HfSiO4 (space group P-6m2), +2% biaxial strain parallel to (10-10); r2SCAN+D3(BJ)-ATM; mean atomic volume 23.2 Å³/atom; vs experiment: unstrained HfSiO4 (I41/amd): volume 10.73 Å³/atom (diffraction)
InAl2GaPAs3 (space group Pm), +1.5% biaxial strain parallel to (001); PET-OMAD-S+D3(BJ) (machine-learned potential); mean atomic volume 23.1 Å³/atom
Mo3TiS5Se3 (space group P3m1); optB88-vdW; mean atomic volume 19.8 Å³/atom
In5GaAs6 (space group Cm), under +3% shear between [001] and [010]; PBE; mean nearest-neighbour distance 2.597 Å; shortest In–X distance (X in the first shell) 2.642 Å; maximum first-shell bond length around indium 2.703 Å
NbW (space group Cmmm), -0.75% uniaxial strain parallel to [010]; optB88-vdW (remark: without LO-TO splitting); top zone-centre optical mode 226 1/cm
BaSrCuO3 (space group Imm2), -2% biaxial strain in the (001) plane; SevenNet-0+D3(BJ) (machine-learned potential); mean atomic volume 15.5 Å³/atom
NbSSe (space group P-6m2); LDA (remark: doubtful: it includes the strain energy of another functional's geometry); heat of formation -1.05 eV/atom
SrCaO2 (space group R-3m), P = 4 GPa; r2SCAN (remark: without LO-TO splitting); top zone-centre optical mode 476 1/cm
WMo2N3 (space group P-6m2); PBEsol; minimum optical phonon frequency ω_min at the Γ point (imaginary modes negative) 89.85 1/cm
InGa2P3 (space group P3m1); PET-OMat-S (machine-learned potential); mean atomic volume 22.7 Å³/atom
PtNi3Ge2Si2 (space group Pm), [001] axis strained by +3%, remaining dimensions unchanged; MACE-MPA-0 (machine-learned potential); strain-induced change in total energy 6.824 meV/atom; uniaxial stress (+ tensile, − compressive) 5.141 GPa
PdTeSe (space group P3m1); PBE+D3(BJ); mean atomic volume 21.5 Å³/atom
K3VF7 (space group P4/mbm); PBE+U; mean atomic volume 16.9 Å³/atom
PCoO3 (space group P4mm), P = 5 GPa; PBE; mean atomic volume 10.1 Å³/atom
LuIn2Ga (space group P4/mmm); RPBE (remark: without LO-TO splitting); top zone-centre optical mode 141 1/cm
ferroelectric orthorhombic HfO2, +1.5% biaxial strain parallel to (001); HSE06; computed band gap E_g 5.97 eV; vs experiment: unstrained HfO2 (phase not stated): band gap 6.0 eV
BaAl2TiO6 (space group P4/mmm); PW91; computed band gap E_g 0.39 eV
rock salt BaSe; PBEsol; directionally averaged hole effective mass (harmonic mean) 0.461 mₑ; melting point 2103 K; vs experiment: melting point 1830 °C
Y3Sc2AlN6 (space group P3m1); HSE06; computed minimum direct band gap 2.022 eV
InGaAl2N4 (space group P3m1), -1% uniaxial strain parallel to [1-100]; PBEsol; directionally averaged hole effective mass (harmonic mean) 0.660 mₑ; strain-induced change in total energy 0.965 meV/atom; uniaxial stress (+ tensile, − compressive) -2.498 GPa
GdY2N3 (space group P-3m1); MS2; maximum local spin moment 6.848 μ_B
TiOCl (space group Pmmn); r2SCAN+D3(BJ); cell parameter a 3.247 Å; b-axis length 3.998 Å; lattice parameter c 7.426 Å; volumetric mass density 3.422 g/cc; mean nearest-neighbour distance 2.138 Å; shortest Ti–X distance (X in the first shell) 2.001 Å; vs experiment: a = 3.361, b = 3.786, c = 8.045 Å (diffraction, on the paper's own axes), density 3.14 g/cm³ (298 K)
Pt2ZnSn (space group F-43m), at 4 GPa; rev-vdW-DF2; minimum optical phonon frequency ω_min at the Γ point (imaginary modes negative) 89.43 1/cm
Sn2GeSiO8 (space group Cmm2); PBE (remark: without LO-TO splitting); top zone-centre optical mode 783 1/cm